DFT results

formula  space group  observed  theory  energy of formation [eV per atom]
IrSi3  #186  -  RPBE  0.10
FeBr2  #164  formation enthalpy = -249.8 kJ/mol, or -0.863 eV/atom (298 K)  vdW-DF-cx  -0.41
B1 HfN  -  formation enthalpy = -88.2 kcal/mol, or -1.91 eV/atom (B1, 298 K)  vdW-DF-cx  -1.93
Heusler Ni2TiGa  -  formation enthalpy = -170 kJ/mol, or -0.4405 eV/atom (298 K, direct reaction calorimetry)  LAK  -0.48
Ni2MnIn  Fm-3m  formation enthalpy = -97.99 kJ/mol (298 K, direct reaction calorimetry)  revPBE  -0.10
chalcopyrite CdSiAs2  -  formation enthalpy = -74.5 kJ/mol  RPBE  -0.11
RbPb2Br5  #140  -  DFT-PBEsol  -1.13
Tl4Nb2S11  #2  -  optB86b-vdW  -0.60